Crystal, Symmetry, System, Method, Remark, Highest-frequency Γ mode without LO–TO splitting [cm-1], experimental value
Cd3Zn3S2Se4, P3m1, "ε_[1-100] = -0.8%, uniaxial", DFT-PBEsol, without LO-TO splitting, 317, -
Cd2SiTe4, I-42m, -, GAM, without LO-TO splitting, 344, -
NaAgTe, P63/mmc, -, DFT-PBEsol, without LO-TO splitting, 167, -
Cu3PTe4, P-43m, -, PET-MAD-S 1.6 (machine-learned potential), without LO-TO splitting, 260, -
Ag2ZnSiO4, Pc, under biaxial strain of -3% in the (001) plane, PET-MAD-S 1.6 (machine-learned potential), without LO-TO splitting, 920, -
LaYPdGa, Amm2, -, DFT-PBEsol, without LO-TO splitting, 178, -
Ca3Cd2Sb4, C2/m, -, DFT (LDA), without LO-TO splitting, 199, -
Au2Cu2Sn, I4mm, -, DFT-PBEsol, without LO-TO splitting, 161, -
Hf4Au4InGa3, P-43m, at 3 GPa, DFT-r2SCAN, without LO-TO splitting, 201, -
BeO, Pm-3n, -, DFT-r2SCAN, without LO-TO splitting, 1025, "BeO (bromellite, P63mc): highest zone-centre phonon 1097 cm⁻¹ (Raman)"
Nb2CuCS2, P3m1, at 10 GPa, SevenNet-0 (machine-learned potential), without LO-TO splitting, 460, -
GeMg4SeTe4, I4/mmm, at 4 GPa, DFT-PBEsol, without LO-TO splitting, 234, -
FeCo2Pb, Fm-3m, using the FeCo2Ge cell parameters, DFT-r2SCAN, without LO-TO splitting, 291, -
tungstenite (WS2), P63/mmc, under biaxial strain of -1% in the (0001) plane, rev-vdW-DF2, without LO-TO splitting, 435, "WS2 (P63/mmc): highest zone-centre phonon 438 cm⁻¹ (at 300 K, by infrared reflectance, on a pressed pellet)"
MgCd5Te6, C222, +4.5% shear strain between [010] and [001], DFT-r2SCAN, without LO-TO splitting, 249, -
BaCu4As2, Cmmm, "(100) in-plane biaxial strain of +2.4%, no out-of-plane cell relaxation", DFT-PBEsol, without LO-TO splitting, 253, -
Si3Ge2Sn, I-4m2, at 1 GPa, DFT-r2SCAN, without LO-TO splitting, 467, -
M-fergusonite LuNbO4, -, -, DFT-PBEsol, without LO-TO splitting, 800, -
Be2CdSSe2, Cmc21, using the Be2ZnSSe2 cell parameters, PBE0, without LO-TO splitting, 596, -
LiYSe2, P3m1, -, PET-MAD-S 1.6 (machine-learned potential), without LO-TO splitting, 353, -
VNb2, Cmmm, -, DFT-PBEsol, without LO-TO splitting, 240, -
Mg2STe, P3m1, -, PET-OMat-S (machine-learned potential), without LO-TO splitting, 360, -
TiMo3Ga2C2, P3m1, -, DFT-PBEsol, without LO-TO splitting, 689, -
MgPb2SnS4, P2/m, "ε_[100] = +1.2%, uniaxial", DFT-PBEsol, without LO-TO splitting, 242, -